First-principles data

trigonal K2Ra2V3F12 (P3m1) / r2SCAN+rVV10 (remark: the magnetic order is undecided) / largest atom-resolved magnetic moment 2.20 Bohr magnetons / spontaneous magnetization 0.12 T / ferromagnetic stabilization energy relative to the lowest competing magnetic order -124 meV per magnetic atom
trigonal CaBe2Sb2 (P-3m1) / HSE06 / calculated band-gap energy 0.8 eV
tetragonal NaYbTeBr (P4/mmm) / HSE06 / calculated band-gap energy 1.9 eV
orthorhombic Tl2Mn3S4 (Ibam) / r2SCAN+rVV10 / largest atom-resolved magnetic moment 4.03 Bohr magnetons / spontaneous magnetization 0.00 T / ferromagnetic stabilization energy relative to the lowest competing magnetic order -335 meV per magnetic atom
2H-AuAlO2 (P63/mmc) / HSE06 / calculated smallest direct gap 2.59 eV
orthorhombic BaAlF5 (Pnma) / r2SCAN / net magnetic moment μ 0.0 μ_B/atom
rhombohedral RbAgPd2F6 (R32), transition: Néel / r2SCAN linear response / paramagnetic Curie temperature θ_p from linear-response theory -848 K / magnon band width W_mag (linear-response method) 286 meV / linear-response magnon speed 107.6 km s⁻¹
trigonal LiThZn2Si2 (P-3m1) / PBE / density 6.59 g/cm^3 / E_compound − E_competing phases 4 meV/atom / cohesive energy 3.61 eV/atom / density of states at the Fermi energy 0.39 per eV per atom
Eu(OCN)2 (Fdd2) / r2SCAN+rVV10 / largest atom-resolved magnetic moment 6.78 Bohr magnetons / spontaneous magnetization 0.84 T / ferromagnetic stabilization energy relative to the lowest competing magnetic order 1 meV per magnetic atom
Nb2Tl13In2S3 (P-6m2) / r2SCAN / net magnetic moment μ 0.0 μ_B/atom
RbNpO4 (P4/nmm) / the learned potential PET-OMATPES, at its own relaxed structure and not DFT's / MLIP-relaxed volume 16.51 Å^3/atom / ML-potential energy of formation for structures optimised with the same potential -2.530 eV/atom / ML-potential decomposition energy (negative if stable, all structures relaxed with the same potential) 136 meV/atom
rhombohedral Tl2CdTe2 (R-3m) / r2SCAN+rVV10 / net magnetic moment μ 0.0 μ_B/atom
Rb2NiPdF6 (P4/mmm) / r2SCAN+U / largest atom-resolved magnetic moment 1.72 Bohr magnetons / spontaneous magnetization 0.00 T / ferromagnetic stabilization energy relative to the lowest competing magnetic order -216 meV per magnetic atom
tetragonal AgCuF3 (I4/mcm) / r2SCAN / formation energy from the elements -1.6 eV/atom
orthorhombic NbSnSb (Fmmm) / r2SCAN / volume 22 Å^3/atom
orthorhombic YScPt2 (Pmmn) / r2SCAN / net magnetic moment μ 0.0 μ_B/atom
cubic MgCdS2 (F-43m) / r2SCAN+rVV10 / volume 24 Å^3/atom
triclinic In2Hf5O13 (P1) / PBE / volume 12 Å^3/atom
Y2MgB4O10 (P21/c) / r2SCAN / net magnetic moment μ 0.0 μ_B/atom
tetragonal V2Co2GaSb (I-42d) / r2SCAN+rVV10 / formation energy from the elements -0.2 eV/atom
LiSbSe2 (P-3m1) / HSEsol / calculated smallest direct gap 1.15 eV / calculated band gap with SOC 0.89 eV / density 5.30 g/cm^3 / E_compound − E_competing phases 44 meV/atom
rhombohedral Sc6NpO12 (R-3) / PBEsol / density 5.25 g/cm^3
rhombohedral Ba2Fe4Cr2O11 (R-3c) / r2SCAN+U / formation energy from the elements -2.2 eV/atom
triclinic Mn10Fe10B19 (P1) / r2SCAN / formation energy from the elements -0.4 eV/atom
2H-GeSi / r2SCAN / density 3.93 g/cm^3 / E_compound − E_competing phases 28 meV/atom / cohesive energy 4.25 eV/atom
cubic LiLuMgAg (F-43m) / r2SCAN / calculated band-gap energy 0.0 eV
Y2CuSe3Br (P3m1) / HSE06 / calculated band-gap energy 1.4 eV
KSnF3 (R3c) / PBE0 / volume 22 Å^3/atom; vs measured: KSnF3 (P-1): volume = 19.00 Å³/atom (293 K, diffraction)
tetragonal KAlO2 (I-42d) / an optimally tuned hybrid / calculated band-gap energy 7.7 eV
hexagonal Fe2SeS (P-6m2) / r2SCAN / formation energy from the elements -0.3 eV/atom
hexagonal NaGeCl3 (P63) / rev-vdW-DF2 / volume 27 Å^3/atom
tetragonal CaSnF4 (P4/nmm) / HSE06 / calculated smallest direct gap 4.53 eV